formula	space group	system	experimental value	functional	atomic volume [Å3/atom]
half-Heusler TaCoSn	-	-	-	r2SCAN	17.3
FeW<sub>7</sub>Se<sub>16</sub>	P-6m2	-	-	r2SCAN	21.8
Ca<sub>15</sub>Rh(O<sub>2</sub>)<sub>16</sub>	C2	-	-	r2SCAN	12.4
arsenopyrite-type rhodium diantimonide	-	-	volume = 21.58 Å³/atom (diffraction)	rev-vdW-DF2	22.3
TcAs2	Pnnm	-	-	optB88-vdW	17.9
Ag<sub>21</sub>Cd<sub>3</sub>Si<sub>7</sub>BO<sub>32</sub>	R3	-	-	r2SCAN	13.0
Mg<sub>3</sub>Pd<sub>20</sub>Si<sub>6</sub>	Fm-3m	-	-	r2SCAN	15.1
SrPt<sub>2</sub>O<sub>5</sub>	P4<sub>2</sub>/mnm	-	-	r2SCAN	12.5
Zr<sub>7</sub>WNi<sub>8</sub>As<sub>8</sub>	Pm	-	-	r2SCAN	15.1
V<sub>36</sub>Ga<sub>11</sub>BC<sub>12</sub>	Pmm2	spin-paired calculation	-	r2SCAN	11.8
Al<sub>3</sub>SbTe<sub>3</sub>	P6<sub>3</sub>mc	-	-	r²SCAN+rVV10	31.0
Sr<sub>5</sub>Sn<sub>2</sub>P<sub>6</sub>	Pbam	-	-	r2SCAN	27.1
CsTa68S8	No. 123	-	-	r2SCAN	19.4
ZnSi<sub>5</sub>P	P-3m1	-	-	r²SCAN+rVV10	19.7
ZnCoO3	C2/c	-	-	HSE06	10.0
LaNb<sub>3</sub>O<sub>9</sub>	Pna2<sub>1</sub>	-	-	PBEsol	13.9